Benchmark for β-NaLiSO4

### Volume
| source | value | notes |
|---|---|---|
| r²SCAN | 11.71 Å³/atom | calculated |
| experiment | 11.83 Å³/atom | 296 K, diffraction |

### Density
| source | value | notes |
|---|---|---|
| r²SCAN | 2.55 g/cm³ | calculated |
| experiment | 2.54 g/cm³ | hexagonal |